- Ba2ScTaO6 (space group P4/mmm, No. 123): DFT-PBEsol lowest optical phonon at the zone centre (negative if imaginary) -46.56 cm⁻¹
- Fe7TlN2 (space group P4/mmm, No. 123): PET-OMat-S (machine-learned potential) bulk modulus 144 GPa
- tungstia (WO3) (space group P21/c, No. 14): DFT (LDA) hole mass (harmonic mean over directions) 2.103 m_e
- Sr2CuSb (space group Fm-3m, No. 225), on the lattice of Sr2AuSb: DFT-PBEsol shear modulus (Hill average) 22.96 GPa, Young's modulus (Hill average) 56.65 GPa, elastic constant C11 73.16 GPa, elastic constant C12 16.55 GPa, elastic constant C44 19.96 GPa
- Ta4Pd3Pt (space group Fmm2, No. 42): DFT-PBEsol energy of formation -0.4 eV per atom
- Pb4HgSe5 (space group R-3m, No. 166): hybrid DFT (HSE06) calculated smallest direct gap 0.842 eV
- CrAlF6 (space group Fm-3m, No. 225): HLE17 largest spin moment on one atom 2.907 μB
- Y4CdAuZn2 (space group Pmm2, No. 25), +2.25% biaxial strain in the (100) plane: DFT-PBEsol density of states within about 0.2 eV of the Fermi level 0.894 states/eV per atom, energy relative to the unstrained cell 6.052 meV/atom, mean in-plane stress, positive in tension 1.955 GPa
- RbAgC2 (space group P42/mmc): SevenNet-0 (machine-learned potential) bulk modulus 26 GPa
- Ag2Co5Cu (space group Cmmm): PET-OMat-S (machine-learned potential) shear modulus (Hill average) 49.80 GPa, Young's modulus (Hill average) 134.8 GPa, Poisson's ratio (Hill average) 0.353, longitudinal speed of sound in a polycrystal 4.848 km/s, transverse speed of sound in a polycrystal 2.309 km/s, elastic Debye temperature 330.9 K
- C2H6Cd (space group P21/c): SCAN0 calculated band gap 5.8 eV
- PdCu4Ni2 (space group P-1): EAM (force field) (remark: without LO-TO splitting) top optical phonon 253 cm⁻¹
- pyrite-type GeN2 (space group Pa-3), -3% uniaxial strain along [111]: hybrid DFT (HSE06) lattice constant a 4.624 Å, density 6.765 g/cm³, mean distance to the nearest neighbour 1.617 Å, shortest distance from Ge to its first shell of neighbours 1.976 Å, longest distance from Ge to its first shell of neighbours 1.998 Å, mean transverse strain 0.446 % [lab value: unstrained GeN2 (Pa-3): a = 4.67 Å]
- FeCo2Ge (space group P4/mmm), +1.6% biaxial strain in the (001) plane: PBEsol+SOC net moment 1.3 μB per atom [lab value: unstrained FeCo2Ge (full-Heusler, Fm-3m): saturation moment per atom = 1.385 μB]
- C6H8N2O2 (space group P21/c, No. 14), +2% biaxial strain in the (010) plane: rVV10 energy relative to the unstrained cell 0.757 meV/atom, mean in-plane stress, positive in tension 0.685 GPa
- NbV2C2 (space group R-3m): BEEF-vdW density of states within about 0.2 eV of the Fermi level 0.547 states/eV per atom
- ordered PbS0.25Se0.5Te0.25 (space group R3m, No. 160), R3m order with 10% unlike pairs: hybrid DFT (HSE06) energy relative to the R3m order with 20% unlike pairs 0.506 meV/atom
- ScMnGe (space group Pnma, No. 62): SevenNet-l3i5 (machine-learned potential) (remark: not the ground state) shear modulus (Hill average) 34.12 GPa, Young's modulus (Hill average) 89.21 GPa, energy relative to the P-62m structure 27.29 meV/atom, Poisson's ratio (Hill average) 0.307, longitudinal speed of sound in a polycrystal 4.636 km/s, transverse speed of sound in a polycrystal 2.446 km/s
- Ca2Ni6Cu3Ag (space group Imm2, No. 44), +0.75% uniaxial strain along [001]: DFT (r2SCAN) lattice constant a 4.944 Å, lattice constant b 8.078 Å, lattice constant c 8.653 Å, density 7.023 g/cm³, mean distance to the nearest neighbour 2.500 Å, shortest distance from Ca to its first shell of neighbours 2.824 Å
- Eu2InBi5 (space group I4/mmm): PET-OMat-S (machine-learned potential) (remark: not the ground state) elastic constant C44 17.46 GPa, Poisson's ratio (Hill average) 0.361, longitudinal speed of sound in a polycrystal 2.516 km/s, transverse speed of sound in a polycrystal 1.173 km/s, elastic Debye temperature 124.9 K
- ZrVMo2N4 (space group P-1, No. 2): PET-OMAD-S (machine-learned potential) shear modulus (Hill average) 182.1 GPa, Young's modulus (Hill average) 453.9 GPa, highest zone-centre vibration of the computed cell 684.5 cm⁻¹, Poisson's ratio (Hill average) 0.246, longitudinal speed of sound in a polycrystal 8.188 km/s, transverse speed of sound in a polycrystal 4.750 km/s
- NbMoSiC3 (space group P3m1, No. 156), P3m1 order with 21% unlike pairs: hybrid DFT (HSE06) calculated band gap 0.0 eV
- Pt3Ni5Ge3Si5 (space group Cm, No. 8), at 9 GPa: r2SCAN+rVV10 calculated band gap 0.0 eV
- TiNbSi2As2 (space group P4mm, No. 99): PET-OMAD-S (machine-learned potential) (remark: without LO-TO splitting) top optical phonon 411 cm⁻¹